DFT-HSE06 predicts that tetragonal ZrPdGe2 (zirconium palladium germanide) (P4/nmm, tetragonal) (remark: without LO-TO splitting) has a highest Γ-point phonon frequency of 235 cm⁻¹.

As measured, unstrained CdSe (zincblende, F-43m) has a zone-centre TO phonon of 169 cm⁻¹ (300 K). DFT-r2SCAN gives cubic CdSe (F-43m, cubic) (-2% biaxial strain in the (110) plane) (remark: without LO-TO splitting) a highest Γ-point phonon frequency of 169 cm⁻¹.

Measurements on TiO2 (P42/mnm) find a highest zone-centre phonon of 826 cm⁻¹ (rutile, Raman-active B2g mode). HISS gives rutile TiO2 (P4_2/mnm, tetragonal) (remark: without LO-TO splitting) a highest Γ-point phonon frequency of 858 cm⁻¹.

DFT-PBEsol gives Ti3MoC3N (R3m) (remark: without LO-TO splitting) a highest Γ-point phonon frequency of 710 cm⁻¹.

DFT-HSE06 gives tetragonal Mg5 S1 Se4 (I4/mmm, tetragonal) (remark: without LO-TO splitting) a highest Γ-point phonon frequency of 325 cm⁻¹.

PET-OMat-S (machine-learned potential) predicts that Y2IrPdC (P4/mmm) (remark: without LO-TO splitting) has a highest Γ-point phonon frequency of 882 cm⁻¹.

DFT-r2SCAN gives rhombohedral La2SnTe (lanthanum tin telluride) (R-3m, rhombohedral) (remark: without LO-TO splitting) a highest Γ-point phonon frequency of 134 cm⁻¹.

GFN1-xTB (tight binding) predicts that orthorhombic Ge1 Si4 Sn3 (Pmm2, orthorhombic) (at 1 GPa) (remark: without LO-TO splitting) has a highest Γ-point phonon frequency of 488 cm⁻¹.

rVV10 predicts that chalcopyrite CuAlSe2 (I-42d) (remark: without LO-TO splitting) has a highest Γ-point phonon frequency of 345 cm⁻¹.

DFT-r2SCAN predicts that orthorhombic Ca3CdO4 (calcium cadmium oxide) (Pmmm, orthorhombic) (remark: without LO-TO splitting) has a highest Γ-point phonon frequency of 466 cm⁻¹.

r2SCAN+D3(BJ) predicts that Bi3AlS6 (R3m) (on the lattice of Bi3AlSe6) (remark: without LO-TO splitting) has a highest Γ-point phonon frequency of 323 cm⁻¹.

HISS gives CaHfPt2Sn (I-4m2) (remark: without LO-TO splitting) a highest Γ-point phonon frequency of 190 cm⁻¹.

DFT-PBEsol gives trigonal As1 Au2 Ca2 P1 (P3m1, trigonal) (at 4 GPa) (remark: without LO-TO splitting) a highest Γ-point phonon frequency of 250 cm⁻¹.

DFT-PBEsol predicts that hexagonal Y4InAl intermetallic (P-6m2, hexagonal) (on the lattice of Sc4InAl) (remark: without LO-TO splitting) has a highest Γ-point phonon frequency of 315 cm⁻¹.

Measurements on unstrained MgGeO3 (R-3) find a highest zone-centre phonon of 722 cm⁻¹ (powder, Raman and infrared spectroscopy). r2SCAN+D3(BJ) predicts that MgGeO3 (P21/m) (+3.6% biaxial strain in the (001) plane, other dimensions held) (remark: without LO-TO splitting) has a highest Γ-point phonon frequency of 825 cm⁻¹.

BEEF-vdW gives hexagonal YZn3Al2 intermetallic (P6/mmm, hexagonal) (remark: without LO-TO splitting) a highest Γ-point phonon frequency of 326 cm⁻¹.